Within r²SCAN+rVV10 with independent particles and HSE06's gap, where absorption reaches 1 per μm, claudetite I (As₂O₃) (structure from r2SCAN with the rVV10 vdW correction) (remark: by direct transitions alone, 0.26 eV above the indirect gap) is found to have a computed optical band gap of 5.28 eV. As measured, As2O3 (P21/c) has a band gap of 4.0 eV (monoclinic).
Within vdW-DF-cx, A15 Nb₃Ge is found to have a mean atomic volume of 16.7 Å³/atom. In experiments on it, the volume is 17.25 Å³/atom (diffraction).